Gd2Tl (P63/mmc): calculated and measured properties

### Volume
| source | value | notes |
|---|---|---|
| PET-OMat-S (machine-learned potential) | 29.32 Å³/atom | calculated |
| DFT-r2SCAN | 29.05 Å³/atom | calculated |
| DFT-PBEsol | 27.7 Å³/atom | calculated |
| experiment | 28.34 Å³/atom | diffraction |

### Lattice constant a
| source | value | notes |
|---|---|---|
| DFT-PBEsol | 5.367 Å | calculated |
| experiment | 5.399 Å | diffraction |

### Lattice constant c
| source | value | notes |
|---|---|---|
| DFT-PBEsol | 6.662 Å | calculated |
| experiment | 6.735 Å | diffraction |